{"formula": "YKP4O12", "sg": "C2/c", "xc": "HSE06", "theoretical energy band gap [eV]": 7.62}
{"formula": "GaTlTe2", "sg": "I4/mcm", "case": "bands: hse06, direction: fastest, kelvin: 300, field: 20, length: 50, screening: 0.0275", "xc": "ensemble Monte Carlo (on r2SCAN's valleys corrected by HSE06, with an input set by hand)", "remark": "with an input chosen by hand, with couplings borrowed from higher states", "maximum electron drift velocity [10⁷ cm/s]": 0.32, "applied field needed to bring electrons to 90% of their highest drift velocity [kV/cm]": 39, "relative decrease in electron velocity between the peak-velocity field and twice that field [%]": 11, "v_drift (electrons, F = 20 kV/cm) [10⁷ cm/s]": 0.174, "average carrier energy for electrons under a 20 kV/cm applied field [eV]": 0.051, "mean electron velocity over the first 50 nm of travel (E = 20 kV/cm) [10⁷ cm/s]": 0.16}
{"formula": "Hf2P2O12S", "sg": "Pc", "xc": "the Bethe-Salpeter equation (on r2SCAN's bands)", "E_b^BSE (lowest singlet exciton) [eV]": 1.702, "exciton singlet–triplet splitting [meV]": 54.8, "energy of the first non-dark singlet exciton relative to the lowest singlet [meV]": 130}
{"formula": "(061) Sn3InMg2 surface", "sg": "Cmmm", "xc": "r2SCAN", "remark": "perhaps lowered by a distortion", "surface formation energy [J/m²]": 0.38}
{"formula": "HgCdPCl", "sg": "Pmma", "xc": "r2SCAN+rVV10", "K_0 [GPa]": 32}
{"formula": "MoTa2Ti", "sg": "F-43m", "xc": "r2SCAN", "magnetization M [μB per atom]": 0.00}
{"formula": "Mg2BaF6", "sg": "P4/mmm", "xc": "r2SCAN", "K_0 [GPa]": 80}
{"formula": "GaBa3O5", "sg": "I4/mcm", "xc": "r2SCAN", "magnetization M [μB per atom]": 0.11}
{"formula": "ZrCaAs2", "sg": "R-3m", "xc": "isotropic Eliashberg theory in r2SCAN", "T_c obtained from the isotropic Eliashberg equations with the r²SCAN functional [K]": 0.0}
{"formula": "Rb2MnF5", "sg": "P4/mmm", "xc": "HSE06", "Δn at 193 nm (HSE06 bands)": 0.095, "193 nm refractive index calculated with the HSE06 hybrid functional": 1.69}
{"formula": "VPaO5", "sg": "Pbcm", "xc": "HSE06", "theoretical energy band gap [eV]": 3.19}
{"formula": "FeNb8", "sg": "R-3", "xc": "r2SCAN+rVV10", "formation energy [eV/atom]": 0.05}
{"formula": "BaAuGa", "sg": "P213", "case": "(110) surface", "xc": "r2SCAN", "vacuum work function [eV]": 2.33}
{"formula": "WMg3O6", "sg": "R-3", "xc": "r2SCAN", "ρ_calc [g/cc]": 5.38, "ΔE vs. competing phases [meV per atom]": 33, "atomization energy per atom [eV/atom]": 5.76}
{"formula": "SnNi2Mg2", "sg": "P-3m1", "xc": "r2SCAN+rVV10", "theoretical energy band gap [eV]": 0.00}
{"formula": "Ti4ZnN3", "sg": "P6_3/mmc", "xc": "r2SCAN", "formation energy [eV/atom]": -1.56}
{"formula": "Nb2TaB6", "sg": "P6/mmm", "xc": "r2SCAN+rVV10", "ρ_calc [g/cc]": 8.70, "ΔE vs. competing phases [meV per atom]": 19, "atomization energy per atom [eV/atom]": 7.38, "density of states at the Fermi level [per eV per atom]": 0.32}
{"formula": "ZrY3N4", "sg": "Cmmm", "xc": "linear response in r2SCAN", "electron-phonon coupling strength": 0.34}
{"formula": "B1 TiC", "xc": "r2SCAN", "λ_ep⟨(ħω)²⟩ in r²SCAN, including any correction for spin–orbit coupling [meV²]": 688, "ω_ln [meV]": 49.7}
{"formula": "Sc4N3", "sg": "R-3m", "xc": "r2SCAN", "formation energy [eV/atom]": -1.88}
{"formula": "AlSb", "sg": "F-43m", "xc": "TASK", "theoretical energy band gap [eV]": 2.09, "lab value": "band gap 1.63 eV (zincblende)"}
{"formula": "CrNb(P2O7)2", "sg": "P1", "case": "(011) surface", "xc": "r2SCAN+U", "surface formation energy [J/m²]": 0.91}
{"formula": "Cr3Si-type Mo3Si", "xc": "r2SCAN, at 300 K with vibrations", "equilibrium volume at 300 K (r2SCAN + phonons) [Å^3/atom]": 14.66, "lab value": "volume 14.58 Å³/atom (diffraction)"}
{"formula": "SrGeTeO6", "sg": "P312", "case": "temperature: 300", "xc": "HSE06", "κ_ph at 300 K along the most thermally conductive direction, from the BTE at the HSE06 level [W/m-K]": 12.65, "HSE06-BTE average κ_lat at 300 K with no isotope scattering [W/m-K]": 10.47, "four-phonon scattering rate normalized to the total rate for heat-carrying phonons at 300 K (BTE at the HSE06 level) [%]": 4.5, "thermal-conductivity-weighted median phonon mean free path at 300 K from HSE06 BTE calculations [nm]": 36.2, "lattice thermal conductivity along the a axis at 300 K from the Boltzmann transport equation with HSE06 [W/m-K]": 12.65, "κ_lat along the b axis at 300 K from the phonon Boltzmann equation in HSE06 [W/m-K]": 12.65}
{"formula": "(331) Heusler SnZrCo2 surface", "xc": "r2SCAN", "surface formation energy [J/m²]": 2.16}
{"formula": "Cs2MnCl4", "sg": "I4/mmm", "xc": "r2SCAN+DMFT at 600 K with no U on the anions, paramagnetic, at long wavelengths", "zero-frequency electronic refractive index n(0) within DMFT": 1.74}
{"formula": "Na3Cu2GaO6", "sg": "C2/m", "xc": "r2SCAN", "maximum zone-center phonon frequency without the nonanalytic correction [1/cm]": 637}
{"formula": "Ta4Cu2O11", "sg": "C2/c", "xc": "TASK", "theoretical energy band gap [eV]": 1.79}
{"formula": "Fe5Ni3", "sg": "P4/mmm", "xc": "r2SCAN", "hyperbolic bandwidth [eV]": 0.00, "CIE 1976 a,b chroma": 1, "color coordinate L*": 81, "color coordinate a*": -1, "colour coordinate b*": 0.0, "minimum plasma frequency over polarization directions [eV]": 6.00}
{"formula": "Sc3MgCu4", "sg": "P4/mmm", "xc": "r2SCAN", "ρ_calc [g/cc]": 5.17, "ΔE vs. competing phases [meV per atom]": 23, "atomization energy per atom [eV/atom]": 3.88, "density of states at the Fermi level [per eV per atom]": 0.63}
{"formula": "GaNd3Te2", "sg": "C2/m", "case": "temperature: 300, mass of: Nd, mass: 45.0", "xc": "Boltzmann equation in r2SCAN, with Nd's mass set to 45", "mean fractional linewidth ⟨Γ/ω⟩ at T = 300 K from the phonon BTE (r2SCAN, one element assigned a different mass) [%]": 0.73, "off-diagonal share of the phonon thermal conductivity at 300 K from r2SCAN Boltzmann transport with one atomic species assigned a different mass [%]": 2.41, "relative weight of four-phonon processes in the scattering of heat-conducting phonons at 300 K after changing the mass of one atomic species (r2SCAN Boltzmann transport) [%]": 5.3, "mean free path above which phonons carry half of the heat at 300 K (Boltzmann transport equation, r²SCAN, altered mass for one element) [nm]": 68.9}
{"formula": "Hg2ZnTe3", "sg": "Cc", "xc": "r2SCAN", "G [GPa]": 17, "modulus of elasticity [GPa]": 45}